DFT results

RuCo3Si4 (R3) (-2% biaxial strain in the (0001) plane) was studied in r²SCAN+rVV10, where its density of states within about 0.2 eV of the Fermi level equals 0.328 states/eV per atom, its spin polarisation near the Fermi level equals -55.04 % and its largest spin moment on one atom equals 0.432 μB. calcio-olivine (Ca<sub>2</sub>SiO<sub>4</sub>) (ε<sub>biax</sub> = -1% in the (100) plane) was studied in DFT-PBEsol, where its volume equals 13.5 Å³ per atom. Measurements on unstrained Ca2SiO4 (Pnma) find a volume of 13.72 Å³/atom (diffraction). Within DFT-PBE, cesium lithium chromium oxide (CsLiCrO<sub>4</sub>) (#216) (+3% biaxial strain in (111), no Poisson relaxation) is found to have a lowest optical phonon at the zone centre (negative if imaginary) of 35.71 cm⁻¹. Within DFT-PBE, calcium copper fluoride (CaCuF<sub>3</sub>) (#10) is found to have an energy of formation of -2.64 eV per atom.